Simulation summary

monoclinic HfSc2MgDy6S14 (P2/m) / r2SCAN+rVV10 / energy of formation: -2.20 eV per atom
In3Rh4Sb3Te6 (R3) / r2SCAN+rVV10 / energy of formation: -0.46 eV per atom
tetragonal MoO5S (P4/n) / r2SCAN+U / shear modulus: 46 GPa / Young's modulus: 115 GPa
orthorhombic AuHo (Cmcm) / linear response in r2SCAN / electron-phonon coupling λ in r2SCAN: 0.39
CoGa (R-3), (01-12) surface / DFT (r2SCAN) / work function: 4.51 eV
orthorhombic BeXeF2 (C2221) / r2SCAN+rVV10 / energy of formation: -2.59 eV per atom
monoclinic Ca5P8 (C2/m) / hybrid DFT (HSE06) / lattice thermal conductivity along a at 300 K by the Boltzmann equation in HSE06: 4.21 W/(m K) / lattice thermal conductivity along b at 300 K by the Boltzmann equation in HSE06: 4.07 W/(m K) / lattice thermal conductivity along c at 300 K by the Boltzmann equation in HSE06: 4.97 W/(m K) / free path beyond which half of the heat is carried at 300 K by the Boltzmann equation in HSE06: 25.3 nm / mean lattice thermal conductivity with one isotope of each element at 300 K by the Boltzmann equation in HSE06: 4.57 W/(m K) / share of the heat-carrying phonons' scattering that is by four-phonon collisions at 300 K by the Boltzmann equation in HSE06: 9.9 %
rhombohedral BeB2O4 (R-3) / hybrid DFT (HSE06) / calculated band gap: 9.61 eV
rhombohedral Y2O3 (yttrium sesquioxide) (R-3c), temperature: 300 / Boltzmann equation in PET-MAD, on a structure that the potential relaxed and DFT didn't / share of the lattice thermal conductivity that is tunnelling between modes at 300 K by the Boltzmann equation in a learned potential: 2.37 % / share of the heat-carrying phonons' scattering that is by four-phonon collisions at 300 K by the Boltzmann equation in a learned potential: 3.5 % / free path beyond which half of the heat is carried at 300 K by the Boltzmann equation in a learned potential: 86.7 nm / lattice thermal conductivity along a at 300 K by the Boltzmann equation in a learned potential: 13.90 W/(m K) / lattice thermal conductivity along b at 300 K by the Boltzmann equation in a learned potential: 13.90 W/(m K) / lattice thermal conductivity along c at 300 K by the Boltzmann equation in a learned potential: 13.69 W/(m K) [expt.: Y2O3 (Ia-3): thermal conductivity 13.6 W/(m K) (295 K); Y2O3 (cubic, Ia-3): thermal conductivity 13.5 W/(m K) (single crystal, 300 K)]
rhombohedral CuLuO2 (R-3m), (01-12) surface plane / DFT (r2SCAN) / ionization potential: 4.71 eV
trigonal PbMg2As2 (P-3m1) / r2SCAN+rVV10 / bulk modulus: 57 GPa
NaFe4B2N2F10 (P21) / r2SCAN+U / largest atomic moment: 3.98 μB / magnetisation: 0.00 T / lead of parallel spins over the best other order: -25 meV per magnetic atom